* β-GaS: PBE+D3(BJ) elastic modulus C33 39.70 GPa, elastic modulus C44 9.96 GPa, Poisson's ratio (Voigt–Reuss–Hill average) 0.247; vs measured: C33 36 GPa (295 K, ultrasound), C44 9.8 GPa (Brillouin scattering by Polian et al.)
* ZnCd₃Se₂Te₂ (P3m1, trigonal), -3% axial strain in the [0001] direction: DFT (PBE) cell length a 4.491 Å, cell parameter along the c axis 14.20 Å, mass per unit volume 5.463 g/cm^3, mean NN distance 2.664 Å, shortest Zn–neighbor distance in the first coordination shell 2.458 Å, largest Zn–ligand distance in the first coordination shell 2.659 Å
* TaN (P63/mmc), -4.5% biaxial strain in the (0001) plane, other dimensions held: PET-OMat-S (machine-learned potential) (remark: without LO-TO splitting) highest phonon wavenumber at q = 0 (without LO–TO splitting) 659 1/cm
* BiSb5Te6 (P3m1): PET-OMAD-S+D3(BJ) (machine-learned potential) bulk modulus K 49 GPa
* Sn₃Ge (C2/m, monoclinic), -0.75% axial strain in the [100] direction: DFT (PBEsol) DOS within ~0.2 eV of EF 0.445 states/eV per atom, strain energy Es 0.352 meV/atom, uniaxial stress σ (positive in tension) -0.541 GPa
* GaInS₂ (Pmn2₁, orthorhombic): DFT (LDA) formation energy per atom -0.67 eV/atom
* CuBiO2 (R-3m), on the lattice of NaBiO2: DFT (PBE) (remark: doubtful) DOS within ~0.2 eV of EF 0.162 states/eV per atom
* PtLa₂O₄ (I4/mmm, tetragonal): WC cell volume per atom 14.7 A^3/atom
* KLiMn3O6 (C2): DFT (PBEsol) mass per unit volume 3.983 g/cm^3, mean NN distance 1.977 Å, cell length a 5.370 Å, lattice parameter b 8.465 Å, cell parameter along the c axis 5.887 Å, angle between the a and c axes of the conventional cell 107.1 °
* ScAuSe₂ (P3m1, trigonal), +2.4% equibiaxial strain in (112̄0): DFT (PBEsol) perpendicular strain ε⊥ along the (112̄0) normal -2.082 %
* GaB₃N₂P₂ (Pmm2, orthorhombic): DFT (LDA) (remark: doubtful: it includes the strain energy of another functional's geometry) formation energy per atom -0.22 eV/atom
* SrHfCO (R3m), -1.6% biaxial strain in the (0001) plane: DFT (PBE) cell length a 3.374 Å, cell parameter along the c axis 18.01 Å, mass per unit volume 8.254 g/cm^3, mean NN distance 2.348 Å, shortest Hf–neighbor distance in the first coordination shell 2.206 Å, largest Hf–ligand distance in the first coordination shell 2.414 Å
* FeAuOS (R3m, rhombohedral): rev-vdW-DF2 magnetic moment 0.50 Bohr magnetons per atom
* AlIn₂YO₆ (R3, rhombohedral): DFT (r2SCAN) formation energy per atom -2.64 eV/atom
* AlBN₂ (Cm, monoclinic): DFT (PBEsol) cell length a 11.27 Å, lattice parameter b 2.666 Å, cell parameter along the c axis 4.897 Å, mass per unit volume 3.161 g/cm^3, mean NN distance 1.586 Å, angle between the a and c axes of the conventional cell 110.1 °
* cristobalite-type AlPO₄ (I4̄, tetragonal): DFT (r2SCAN) reciprocal of the direction-averaged inverse hole effective mass 4.394 m_0, shear modulus (VRH average) 22.91 GPa, modulus of elasticity (Hill average) 50.59 GPa, elastic modulus C11 68.79 GPa, elastic modulus C12 -28.34 GPa; vs measured: AlPO4 (α-quartz type, P3121): shear modulus 33.02 GPa (298 K, Hill average from single-crystal constants, ultrasonic pulse)
* Al₂TeSe (Cm, monoclinic): optB88-vdW formation energy per atom -0.67 eV/atom
* MgZnO2 (R-3m), +1.6% biaxial strain in the (0001) plane: SCAN calculated energy band gap 3.17 eV; vs measured: Mg0.5Zn0.5O (alloy): band gap 4.5 eV (film)
* WMgSr₂O₆ (I4/m, tetragonal), +2% equibiaxial strain in (001): DFT (LDA) (remark: without LO-TO splitting) highest phonon wavenumber at q = 0 (without LO–TO splitting) 857 1/cm; vs measured: unstrained WMgSr2O6 (I4/m): highest zone-centre phonon 857 cm⁻¹ (powder, Raman)
* Ga₃InTe₄ (P3m1, trigonal): DFT (LDA) (remark: doubtful: the gap is so narrow that the bands may be crossed or inverted) calculated energy band gap 0.12 eV
* Nb3Mo3PtAl (Pmm2), -3% uniaxial strain along [100], other dimensions held: PW91 DOS within ~0.2 eV of EF 1.082 states/eV per atom
* RbCs₅Br₆ (P2/m, monoclinic), -1.6% axial strain in the [100] direction: DFT (PBE) largest Br–ligand distance in the first coordination shell 4.425 Å, average strain perpendicular to the loading direction 0.475 %
* TlKBr₂ (P3̄m1, trigonal): PET-MAD-S 1.6 (machine-learned potential) shear modulus (VRH average) 7.12 GPa, modulus of elasticity (Hill average) 18.66 GPa, elastic modulus C11 21.60 GPa, elastic modulus C12 12.63 GPa, elastic modulus C13 12.69 GPa, elastic modulus C33 29.49 GPa
* V₃HfO₈ (Pmmm, orthorhombic), +1.5% equibiaxial strain in (001): DFT (PBEsol) magnetic moment 0.25 Bohr magnetons per atom